First-principles data

formula  symmetry  case  functional  remark  result  expt.
ZrPdSn  F-43m  neutral Sn vacancy, 24-atom cell, from the pure elements  r2SCAN  -  defect formation enthalpy ΔH$_f$ 4.41 eV  -
Ag6AlBi  Pmm2, orthorhombic  Mg_Al, site fraction 1/4  PBE  -  electronic density of states near the Fermi level (within about 0.4 eV) 0.278 states/eV per atom  -
CuIn$_4$ intermetallic  Ccce  (110) facet, film thickness 8.2 Å  LDA  doubtful: it includes the strain energy of another functional's geometry  surface energy per unit area 0.71 J m⁻²  -
Cs$_4$Ag$_3$AuO$_4$ (cesium silver gold oxide)  Fmm2  -  PBE+D3(BJ)  -  enthalpy of formation -0.88 eV atom⁻¹  -
Sc2O3  R-3  -  rigid-ion Morse (force field)  -  volume 12.4 A^3/atom  Sc2O3 (Ia-3): volume 11.92 Å³/atom (diffraction)
BN  P-6m2  atomically thin sheet, 2L  rev-vdW-DF2  -  energy of cleavage 0.38 J m⁻²  -
PdNiSi$_2$ (palladium nickel silicide)  Pmm2  (110) facet, film thickness 4.6 Å  PBEsol  -  electronic density of states near the Fermi level (within about 0.2 eV) 0.293 states/eV per atom  -
SnPtSe$_4$ (tin platinum selenide)  P-3m1  -  PBE+D3(BJ)  -  electronic density of states near the Fermi level (within about 0.4 eV) 0.216 states/eV per atom  -
rock-salt CsCl  Fm-3m  -  r2SCAN+D3(BJ)  -  enthalpy of formation -2.30 eV atom⁻¹  CsCl (Pm-3m): formation enthalpy -2.2959 eV/atom (298 K)
C$_4$Si  R-3m  -  non-SCC DFTB+LJ (tight binding)  -  calculated widest DOS gap near the Fermi level E$_F$ 4.165 eV; calculated highest occupied to lowest unoccupied eigenvalue gap 4.165 eV  -
Si$_2$Ge$_5$C  P3m1  -  MS2  -  electronic density of states near the Fermi level (within about 0.4 eV) 0.086 states/eV per atom  -
Sr$_2$N (strontium nitride)  R-3m  -  LDA  -  electronic density of states near the Fermi level (within about 0.2 eV) 0.281 states/eV per atom; Fermi-surface average of v$_F$ 5.277 10⁵ m/s  -
TlBiTe2  R-3m  -  PBE  -  calculated bandgap energy 0.25 eV  -
Al6As4SbP  Cm  (010) surface, 18.4 Å film  PBEsol+D3(BJ)  doubtful: it includes the strain energy of another functional's geometry  surface energy per unit area 1.06 J m⁻²  -
α-MnTe  P63/mmc  neutral N interstitial, 36-atom cell  PBE  -  maximum host-atom displacement 0.835 Å  -
MoTiS$_2$Te$_2$  P3m1  neutral vacancy on the Ti sublattice, 24-atom supercell, elemental reference states  PET-MAD-S 1.6 (machine-learned potential)  doubtful: it includes the strain energy of another functional's geometry  defect formation enthalpy ΔH$_f$ 3.71 eV  -